Calculated properties

Cu3 Fe2 Mg1 O8 (space group No. 166), neutral oxygen vacancy by r2SCAN+U => change of the net moment by a vacancy 0.00 μB
Ag5 Pt1 (space group No. 189) by r²SCAN => elongation of the equilibrium shape 1.05, flatness of the equilibrium shape 1, mean surface energy of the equilibrium shape 1.07 J/m², formation energy of a 5 nm particle 0.131 eV per atom, sphericity of the equilibrium shape 0.95
N4 Ti1 V3 (space group No. 221) by r²SCAN => energy of formation -1.4 eV/atom
Al5 Ti3 (space group No. 123), non-spin-polarized by r²SCAN => density 3.64 g/cm³, cohesive energy 4.40 eV/atom, states at Fermi level 0.592 per eV per atom
Sn1 Ta1 (space group No. 198) by r²SCAN => density 12.51 g/cm³, energy above competing phases 109 meV/atom, cohesive energy 5.56 eV/atom, states at Fermi level 0.34 per eV per atom
Nb3Cu2 (space group I4/mmm), (001) surface by GGA-PBEsol => work function 4.7 eV
As3 Ba1 Pd5 (space group No. 63), interstitial hydrogen by r²SCAN (remark: in a cell of 36 atoms) => binding energy of one added H atom -0.34 eV, volume that one added H atom takes up 4.9 Å³
La3MoSi6O18 (space group P3) by r²SCAN => density 4.14 g/cm³, energy above competing phases 92 meV/atom, cohesive energy 6.56 eV/atom
Dy2O2(SO4) (dysprosium oxysulfate) (space group No. 15) by r2SCAN+rVV10 => bulk modulus 144 GPa
ordered Mg0.25Zn0.75Se (space group No. 121), substitutional phosphorus on the selenium site by the study of a defect (r2SCAN, against HSE06's band edges, with one trapped carrier's self-interaction removed) => defect's formation energy in mid-gap, under the growth that favours it 0.77 eV
BaCu3Sb2 (space group C2/m), (001) surface by r²SCAN => work function 2.4 eV
O32 Pd23 Ru1 Sr8 (space group No. 119) by r²SCAN => energy of formation -1.3 eV/atom
In2 S5 Zn2 (space group No. 160) by r2SCAN+rVV10 => net moment 0.0 μB/atom
Ta2Ga (space group I4/mcm), (211) surface by r²SCAN => surface energy 2.6 J/m2
Ag1 Cl6 Fe2 (space group No. 5) by r2SCAN+U+rVV10 (remark: the magnetic order is undecided) => net moment 0.1 μB/atom
MgO (magnesium oxide) (space group No. 216) by HSE => theoretical band gap 5.3 eV; vs measured: MgO (Fm-3m): band gap = 7.8 eV